MgZrCo2 [Fm-3m], +4.5% biaxial strain in the (110) plane; r2SCAN; atomic volume: 15 Å^3/atom
Pt₂S₅SeTi [Cm], uniaxially strained by +1.5% along [100]; PET-OMat-S+D3(BJ) (machine-learned potential); atomic volume: 19 Å^3/atom
Ba₂H₂Se [I4/mmm], uniaxially strained by +1.6% along [100]; PBEsol; atomic volume: 23 Å^3/atom
InLa₄Li₂Rh [R-3m]; PBEsol; atomic volume: 26 Å^3/atom
Pb3SeTe2 [P-3m1]; vdW-DF3-opt2; atomic volume: 33 Å^3/atom
PbSnTeSe [Pmm2]; r2SCAN; atomic volume: 32 Å^3/atom
Au₄Ga₄Ni₃PdPt₄ [I4mm]; r2SCAN; atomic volume: 15 Å^3/atom
CoFeNi₅Pd₄ [Cm], -3% (001) biaxial strain; PBEsol; atomic volume: 12 Å^3/atom
wurtzite TeZn [P6₃mc], -0.8% (10-10) biaxial strain; PBEsol; atomic volume: 28 Å^3/atom [measured: unstrained TeZn (P63mc): volume 27.59 Å³/atom (diffraction)]
CsCl-type PbTe, 1.5 GPa; BEEF-vdW; atomic volume: 32 Å^3/atom [measured: PbTe (Fm-3m) at ambient pressure: volume 33.73 Å³/atom (diffraction)]
Ta5Mo [P-3m1]; PBEsol; atomic volume: 17 Å^3/atom
As₂BaZr [P6₃/mmc], -0.5% (10-10) biaxial strain; PBEsol; atomic volume: 26 Å^3/atom
AuCuInPd [Pmmm], 3 GPa; SevenNet-0 (machine-learned potential); atomic volume: 16 Å^3/atom
Ba2Cu2NiO2Se2 [I4/mmm]; SevenNet-l3i5 (machine-learned potential); atomic volume: 19 Å^3/atom
chalcopyrite InLiTe₂ [I-42d]; rSCAN; atomic volume: 33 Å^3/atom
Fe₃Mn [Pmma]; PBEsol; atomic volume: 11 Å^3/atom
LiNbO3-type ZnGeO3 [R3c], at 4.5 GPa; r2SCAN; atomic volume: 9 Å^3/atom
ordered MoS₀.₅Se₁.₅ [P2₁/m]; rev-vdW-DF2; atomic volume: 20 Å^3/atom
C₁₄H₁₀B₂Cl₄O₄ [P-1]; r2SCAN+D3(BJ); atomic volume: 12 Å^3/atom
O₃Re [P6/mmm]; TM; atomic volume: 11 Å^3/atom [measured: O3Re (Pm-3m): volume 13.02 Å³/atom (diffraction)]
Hf3Ta2Co2 [C2/m]; MACE-MPA-0 (machine-learned potential); atomic volume: 17 Å^3/atom
Co₂NiSi₂ [Pmma]; PBEsol; atomic volume: 11 Å^3/atom
Ni7Pd2 [P-62m]; EAM (force field); atomic volume: 12 Å^3/atom
CaGe₂S₃ [P-3m1]; HSE06; atomic volume: 21 Å^3/atom
GeS₂ [P4₂/nmc], 2 GPa; r2SCAN+D3(BJ); atomic volume: 21 Å^3/atom [measured: GeS2 (I-42d) at ambient pressure: volume 22.88 Å³/atom (diffraction)]
AuNaSe [P6₃/mmc]; PET-MAD-S 1.6 (machine-learned potential); atomic volume: 23 Å^3/atom
NbV₃ [Cmcm]; PBEsol; atomic volume: 14 Å^3/atom
Lu₃N₂Y₃Zn₂ [R-3m]; r2SCAN; atomic volume: 21 Å^3/atom
CIN [Pmmn]; rVV10; atomic volume: 26 Å^3/atom
HfLa₂O₆Sr [R-3]; HSE06; atomic volume: 16 Å^3/atom
BaSiN2 [I-42d]; HSE06; atomic volume: 14 Å^3/atom [measured: BaSiN2 (Cmce): volume 15.09 Å³/atom (150 K, diffraction)]
CHf₃N₂Zr [R3m], uniaxially strained by +4.5% along [11-20]; PET-OMAD-S (machine-learned potential); atomic volume: 14 Å^3/atom